DFT results

- AlN (F-43m): DFT-LDA volume per atom 10.3 Å³ per atom [lab value: AlN (P63mc): volume 10.43 Å³/atom (diffraction)]
- wurtzite BP (P63mc), +0.5% biaxial strain in the (0001) plane: PET-OMat-S (machine-learned potential) volume per atom 11.9 Å³ per atom [lab value: unstrained BP (F-43m): volume 11.77 Å³/atom (diffraction)]
- wurtzite CuI (P63mc), +3% uniaxial strain along [0001]: GFN1-xTB (tight binding) volume per atom 30.1 Å³ per atom [lab value: unstrained CuI (P63mc): volume 28.51 Å³/atom (diffraction)]
- Ti4C3N (Pm-3m): PET-OMAD-S (machine-learned potential) volume per atom 9.7 Å³ per atom
- ordered W0.6Mo0.4 (C2/m): EAM (force field) volume per atom 15.9 Å³ per atom
- MoGe (P213): DFT (PBEsol) volume per atom 15.1 Å³ per atom
- LaScO3 (R-3c): DFT-LDA volume per atom 12.7 Å³ per atom [lab value: LaScO3 (Pnma): volume 13.31 Å³/atom (diffraction)]
- Ag2Cu2OS (Cmm2), -1% uniaxial strain along [100]: DFT (PBE) volume per atom 19.1 Å³ per atom
- TiSi2 (Fm-3m): PET-OMat-S (machine-learned potential) volume per atom 17.4 Å³ per atom [lab value: TiSi2 (Fddd): volume 14.14 Å³/atom (diffraction)]
- ordered Zr0.5Ti0.5O2 (Pmma): AM05 volume per atom 12.8 Å³ per atom
- Zn2PI (P-6m2), at 0.5 GPa: DFT (PBEsol) volume per atom 20.3 Å³ per atom
- CoPdGeSi (Pm): PET-OMat-S (machine-learned potential) volume per atom 14.0 Å³ per atom
- BiSb3Se3Te3 (R3m), -1.6% uniaxial strain along [100]: PBE+D3 volume per atom 30.6 Å³ per atom
- NbWSi2 (Pmmm), at 3 GPa: DFT-LDA volume per atom 14.4 Å³ per atom
- BC2As (Pmm2): DFT-LDA volume per atom 9.0 Å³ per atom
- NaNbO2S (P4/mmm), at 20 GPa: SevenNet-0 (machine-learned potential) volume per atom 13.9 Å³ per atom